DFT results

## Hf2TiNi4Ge4 in Immm, no. 71
r²SCAN results
mean atomic volume: 14.4 A^3/atom

## Ni2AuAgPb4 in P2/m
DFT-LDA results
mean atomic volume: 20.5 A^3/atom

## C20H16Br2 in P-1, no. 2, 1.5 GPa
r2SCAN+D3(BJ)+SOC results
mean atomic volume: 9.3 A^3/atom
experiment: C20H16Br2 (P-1) at ambient pressure: volume 10.60 Å³/atom (133 K, diffraction)

## Au3Cu2 in P-3m1
MACE-MPA-0 (machine-learned potential) results
mean atomic volume: 17.1 A^3/atom

## LiHoO2 in R-3m, no. 166
SevenNet-0 (machine-learned potential) results
mean atomic volume: 12.4 A^3/atom

## Co2Ag2CuRu in C2/m, no. 12
r²SCAN results
mean atomic volume: 14.0 A^3/atom

## Cd3Zn2Te5 in Cm, +1.6% biaxial strain in the (100) plane
r²SCAN results
mean atomic volume: 33.0 A^3/atom

## NbVInC in P-3m1, no. 164
GGA-PBEsol results
mean atomic volume: 14.3 A^3/atom